Calculated properties

According to HSE12s, Cr3N (P6_322, hexagonal) (-4.5% (0001) biaxial strain) has a volume of 9.2 Å³/atom.

According to PET-OMAD-S (machine-learned potential), ordered ZrTiAs0.5Sb0.5 (I4mm, tetragonal) has a volume of 18.6 Å³/atom.

According to PET-OMat-S+D3(BJ) (machine-learned potential), HgSe (Pnma) has an energy of formation of -0.13 eV/atom. When HgSe (F-43m) is measured, the formation enthalpy is -46 kJ/mol (298 K, thermochemical tables).

According to OFR2, Ta3Cu (P4/mmm) has a density of states within about 0.2 eV of the Fermi level of 0.935 states/eV per atom and a mean Fermi velocity of 3.501 10⁵ m/s.

At the r2SCAN level, TiMo2Ru3 (P4/mmm, tetragonal) shows a density of 10.33 g/cm³, a mean distance to the nearest neighbour of 2.655 Å, a lattice constant a of 2.915 Å, a lattice constant c of 10.28 Å and a mean distance from the Mo site to its 14 nearest neighbours of 2.889 Å.

At the HSE06 level, cadmium hexafluorozirconate (Fm-3m, cubic) (at 16 GPa) shows a theoretical band gap of 8.02 eV.

At the PBEsol level, ordered Sr2Mg0.5Zn0.5AlIn2 (P1, triclinic) shows a volume of 27.0 Å³/atom.

At the r2SCAN level, ZrCu2Sn (Fm-3m, cubic) shows a volume of 16.4 Å³/atom.

At the r2SCAN level, TaRhCoZn (I-4m2, tetragonal) (at 10 GPa) (remark: without LO-TO splitting) shows a top optical phonon of 250 cm-1.

According to PBEsol, Ga2AlP2As (Imm2, orthorhombic) (+2% (010) biaxial strain) has a lowest optical phonon at the zone centre (negative if imaginary) of 95.28 cm⁻¹, a mean electronic relative permittivity of 10.75, a mean lattice thermal conductivity at 300 K of 32.30 W/(m K), a mean lattice thermal conductivity at 300 K with a single isotope of each element of 32.97 W/(m K) and a long-wavelength refractive index (mean over directions) of 3.279.

At the PBEsol level, CsSc2F7 (Cmmm, orthorhombic) shows a hole mass (harmonic mean over directions) of 2.652 m_e, a shear modulus (Hill average) of 41.96 GPa, a Young's modulus (Hill average) of 107.6 GPa, a Poisson's ratio (Hill average) of 0.282, a longitudinal speed of sound in a polycrystal of 5.866 km/s and a transverse speed of sound in a polycrystal of 3.231 km/s.

At the WC level, LiScNiGe (F-43m, cubic) (remark: without LO-TO splitting) shows a top optical phonon of 447 cm-1.

At the LDA level, CaCu2Sn (P4/mmm, tetragonal) shows a volume of 17.8 Å³/atom.

According to BEEF-vdW, Au2Ge2BiSb (Pm, monoclinic) has a density of states within about 0.4 eV of the Fermi level of 0.527 states/eV per atom and an energy of mixing from AuGeBi and AuGeSb in the P3m1 structure of 4.155 meV/atom.

At the r2SCAN level, Na2PdH6 (Fm-3m, cubic) (uniaxially strained by +3% along [001], zero transverse strain) (remark: without LO-TO splitting) shows a top optical phonon of 1999 cm-1.

According to SCAN+rVV10, Ba2Lu2O5 (Ima2, orthorhombic) (remark: doubtful: it includes the strain energy of another functional's geometry) has an energy of formation of -3.47 eV/atom.

At the mTASK level, RbLiWO4 (I-4, tetragonal) (uniaxial [001] strain of -1.2%) shows a theoretical band gap of 6.77 eV.

According to r2SCAN, Pb7Sn3 (C2/m, monoclinic) has a lowest optical phonon at the zone centre (negative if imaginary) of 19.67 cm⁻¹.

At the PET-OMat-S (machine-learned potential) level, NaNbTe2 (P-6m2) (remark: without LO-TO splitting) shows a top optical phonon of 261 cm-1.

According to PBEsol, ZnO (R3m) (remark: doubtful) has a static permittivity of 10.5. As measured, ZnO (P63mc) has a static permittivity of 8.5 (300 K).

At the HSE06 level, Ta2NbC2Si (I4mm) shows a theoretical band gap of 0.00 eV.

At the sX-LDA level, CdY2SiO6 (R-3, rhombohedral) (with the lattice vectors of CdLa2SiO6) shows a theoretical smallest direct gap of 4.852 eV.

According to r2SCAN, CuPt2Zn (I-4m2) has a density of states within about 0.2 eV of the Fermi level of 0.587 states/eV per atom, a mean Fermi velocity of 4.570 10⁵ m/s, a Drude plasma energy (mean over directions) of 5.512 eV, a Drude plasma energy (in the basal plane) of 5.314 eV, a Drude plasma energy (along c) of 5.889 eV and a resistivity times mean free path, ρλ (mean over directions) of 9.775 10⁻¹⁶ Ω m².

At the r2SCAN level, WMnNiAl (F-43m, cubic) (remark: without LO-TO splitting) shows a top optical phonon of 334 cm-1.

At the r2SCAN+D3(BJ) level, SrBi2ZrO6 (R3, rhombohedral) (at 4 GPa) (remark: without LO-TO splitting) shows a top optical phonon of 640 cm-1.

According to PBEsol, Hf2VMo2 (R-3m, rhombohedral) (uniaxially strained by +3.6% along [11-20], zero transverse strain) (remark: without LO-TO splitting) has a top optical phonon of 207 cm-1.

According to r2SCAN, Mg3Cu2Se5 (R-3m) has a theoretical band gap of 0.00 eV.

At the r2SCAN level, Sn2Bi2Te4S (Cm, monoclinic) shows a volume of 34.2 Å³/atom.

According to r2SCAN+D3(BJ), SnSSe (P-3m1, trigonal) has a lowest optical phonon at the zone centre (negative if imaginary) of 24.46 cm⁻¹.

According to PBEsol+D3(BJ), CaMg3H4As4 (P2, monoclinic) has a volume of 17.0 Å³/atom.

At the PBEsol level, Sc2Zr2Ag (I4/mmm, tetragonal) shows an elastic constant C33 of 109.1 GPa, an elastic constant C44 of 53.12 GPa, a Poisson's ratio (Hill average) of 0.318, a longitudinal speed of sound in a polycrystal of 4.713 km/s, a transverse speed of sound in a polycrystal of 2.433 km/s and an elastic Debye temperature of 293.0 K.

According to rev-vdW-DF2, Cu2TeBr6 (R-3, rhombohedral) (uniaxial [1-100] strain of +1.2%) has an energy relative to the unstrained cell of 0.370 meV/atom and a uniaxial stress, positive in tension of 0.349 GPa.